Computed values

| Formula | Symmetry | Case | observed | Method | Result |
|---|---|---|---|---|---|
| Ca5Sb3Br | #193 | antimony-121 Mössbauer spectra | - | r2SCAN+rVV10 | Sb isomer shift relative to InSb 1.45 mm/s; Sb quadrupole coupling constant 3.87 mm/s; EFG V_zz (Sb) -8.84 ×10²¹ V/m²; EFG asymmetry (Sb) 0.07 |
| KSbP2S6 | #4 | - | optical gap 2.9 eV (give or take 0.1, at room temperature, by diffuse reflectance, on a powder) | hybrid DFT (HSE06) | calculated energy band gap 3.17 eV |
| Y3Bi | #86 | - | - | r2SCAN+rVV10 | calculated energy band gap 0.00 eV |
| Mg2Pt2Al | #15 | - | - | DFT (r2SCAN) | EFG V_zz (Mg) 1.38 ×10²¹ V/m²; EFG asymmetry (Mg) 0.89; Mg quadrupolar coupling constant C_Q (absolute value) 6.64 MHz; highest nuclear quadrupole resonance frequency of magnesium 1.79 MHz; EFG V_zz (Al) -4.13 ×10²¹ V/m²; EFG asymmetry (Al) 0.43 |
| Fr4Ca3Br10 | #139 | - | - | r2SCAN+rVV10 | mean atomic volume 38.4 Å^3/atom |
| InVF3 | #12 | - | - | r2SCAN+U+rVV10 | conduction-band mass along the layers 0.62 m0; electron DOS effective mass 2.0 m0; effective conduction band density of states (300 K) 7.1e+19 cm^-3; energy separation to the next conduction band of the same spin 0.50 eV; hole mass 4.9 m0; hole effective mass parallel to the layers 3.8 m0 |
| Nb2Ga | #136 | - | - | DFT (r2SCAN) | plasma frequency 2.21 eV; rms Fermi velocity ⟨v_F²⟩^(1/2) 2.18 ×10⁵ m/s; interconnect figure of merit ρλ 24.8 ×10⁻¹⁶ Ω m²; minimum plasma frequency 2.17 eV; maximum plasma energy ħω_p 2.28 eV; ρλ along the most favorable axis 24.7 ×10⁻¹⁶ Ω m² |
| TaNb2C2 | #71 | - | - | DFT (r2SCAN) | partial DOS of Ta 5d states at E_F per eV and Ta atom 0.47; partial DOS of Nb 4d states at E_F per eV and Nb atom 0.50; partial DOS of C 2p states at E_F per eV and C atom 0.082 |
| YPt4Ga2 | #136 | - | - | DFT (r2SCAN) | electron occupation of the 4d subshell per yttrium atom 1.9; Y 4d-band center vs. E_F (occupied states) -3.08 eV; electron occupation of the 5d subshell per platinum atom 9.0; Pt 5d-band center vs. E_F (occupied states) -3.50 eV; electron occupation of the 4s subshell per gallium atom 1.2; Ga 4s-band center vs. E_F (occupied states) -7.64 eV |
| Ba4Pd2O | #139 | - | - | DFT (r2SCAN) | 11 component of the elastic stiffness tensor in Voigt notation 64.3 GPa; 12 component of the elastic stiffness tensor in Voigt notation 22.6 GPa; 13 component of the elastic stiffness tensor in Voigt notation 24.4 GPa; 33 component of the elastic stiffness tensor in Voigt notation 50.4 GPa; 44 component of the elastic stiffness tensor in Voigt notation 11.7 GPa; 66 component of the elastic stiffness tensor in Voigt notation 13.7 GPa |
| SnH3SBr3 | #26 | - | - | r2SCAN+rVV10 | mean atomic volume 23.6 Å^3/atom |
| Mg2ZnMnO4 | #121 | - | - | r2SCAN+U | formation energy from the elements -2.36 eV per atom |